{"formula": "ZrTiSi2", "case": "(100) film, about 8 Å thick (on the ordered crystal's own axes)", "xc": "PBE", "work function [eV]": 3.71}
{"formula": "copper monotelluride", "case": "Cl substitutional on Te in a sheet, 25% Cl", "xc": "rSCAN", "remark": "doubtful", "work function [eV]": 5.15}
{"formula": "CuO", "sg": "P42/mmc", "case": "(101) surface, 5.1 Å film", "xc": "PBE", "work function [eV]": 5.56, "experimental value": "CuO (C2/c): work function 5.34 eV (photoelectric threshold of semiconductor, surface possibly not fully clean)"}
{"formula": "AgIrSi2(1 0 0) surface", "sg": "Pmn21", "case": "5.4 Å film", "xc": "rev-vdW-DF2", "work function [eV]": 4.62}
{"formula": "Pt2Se3Te", "case": "atomically thin sheet", "xc": "PBE+D3(BJ)", "remark": "doubtful", "work function [eV]": 4.57}
{"formula": "Li2Ag5", "sg": "C2/m", "case": "(100) surface, 9.7 Å film", "xc": "PBE", "work function [eV]": 3.95}
{"formula": "NbSe2", "sg": "P63/mmc", "case": "sheet, 1 layer", "xc": "r2SCAN", "work function [eV]": 5.65, "experimental value": "NbSe2 (P63/mmc): work function 5.9 eV"}
{"formula": "MnNiSeTe(11-20) surface", "sg": "P3m1", "case": "3.9 Å film", "xc": "PBE", "remark": "doubtful", "work function [eV]": 4.68}
{"formula": "NaTh3(1 1 1) surface", "sg": "Pm-3m", "case": "8.6 Å film", "xc": "r2SCAN", "work function [eV]": 3.50}
{"formula": "TaW(1 0 0) surface", "sg": "C2/m", "case": "11.2 Å film", "xc": "r2SCAN", "work function [eV]": 4.04}
{"formula": "hafnium monosilicide", "case": "film, in (001) orientation,, about 8 Å thick, with Zr for the outermost Hf", "xc": "PBE", "work function [eV]": 3.85}
{"formula": "CuPt-ordered GaInP2(11-20) surface", "case": "6.0 Å film", "xc": "PBEsol", "work function [eV]": 4.85}
{"formula": "WN", "sg": "P63mc", "case": "(10-10) surface, 7.5 Å film", "xc": "PBEsol", "work function [eV]": 4.43, "experimental value": "WN (phase not stated): work function 5 eV (capacitor top electrode material)"}
{"formula": "cadmium(0 0 1) surface", "sg": "I4/mmm", "case": "4.3 Å film", "xc": "PBEsol", "work function [eV]": 3.91, "experimental value": "Cd (hcp, P63/mmc): work function 4.01 eV (photoelectric)"}
{"formula": "AsTl", "case": "film, in (110) orientation,, about 9 Å thick, with Bi for the outermost As", "xc": "r²SCAN+D3(BJ)", "work function [eV]": 4.05}
{"formula": "Cu2LaSi2(1 0 0) surface", "sg": "I4/mmm", "case": "6.2 Å film", "xc": "PBEsol", "work function [eV]": 3.98}
{"formula": "Heusler MnNi2Sn(1 1 0) surface", "case": "8.4 Å film", "xc": "PBEsol", "work function [eV]": 4.52}
{"formula": "lanthanum tritelluride", "case": "neutral vacant La site in a sheet, 32-atom cell", "xc": "r2SCAN", "work function [eV]": 5.56}
{"formula": "CoRh(10-10) surface", "sg": "R-3m", "case": "6.1 Å film", "xc": "PBEsol", "work function [eV]": 4.43}
{"formula": "N2NbV(11-20) surface", "sg": "P-6m2", "case": "5.7 Å film", "xc": "PBEsol", "work function [eV]": 4.06}
{"formula": "fcc Ir", "sg": "Fm-3m", "case": "(110) surface, 5.5 Å film", "xc": "LDA", "work function [eV]": 5.37, "experimental value": "work function 5.42 eV (fcc, single crystal, (110) face, field emission retarding potential)"}
{"formula": "RhGe", "sg": "Pnma", "case": "(001) surface, 6.5 Å film", "xc": "PBE", "work function [eV]": 4.49}
{"formula": "MoO4Ta(0 0 1) surface", "sg": "P21/c", "case": "5.0 Å film", "xc": "PBE", "work function [eV]": 5.08}
{"formula": "MoPt2-type Pt2V(0 0 1) surface", "case": "16.9 Å film", "xc": "PBE", "work function [eV]": 5.23}
{"formula": "CSi3(11-20) surface", "sg": "R3m", "case": "5.1 Å film", "xc": "PBE+D3", "work function [eV]": 5.02}
{"formula": "TiSnS2Te2", "case": "sheet", "xc": "PW91", "remark": "doubtful", "work function [eV]": 5.51}
{"formula": "ClIn2Sb", "sg": "P-6m2", "case": "atomically thin sheet, 2 layers", "xc": "HSE06", "work function [eV]": 4.91}
{"formula": "Al4OsRu(1 1 0) surface", "sg": "C2/m", "case": "11.8 Å film", "xc": "PBEsol", "work function [eV]": 4.38}
{"formula": "Ge2NiPd(1 0 0) surface", "sg": "Pmn21", "case": "5.3 Å film", "xc": "PBEsol", "work function [eV]": 4.43}
{"formula": "HfZr2Se6", "case": "P substituting for Se in a sheet, 1 in 24", "xc": "RPBE", "work function [eV]": 5.48}
{"formula": "Hf4ZrN5", "sg": "Immm", "case": "(010) surface, 9.0 Å film", "xc": "PBEsol", "work function [eV]": 2.27}
{"formula": "LiTlGe", "sg": "P63mc", "case": "(10-10) surface, 3.9 Å film", "xc": "PBE", "work function [eV]": 3.62}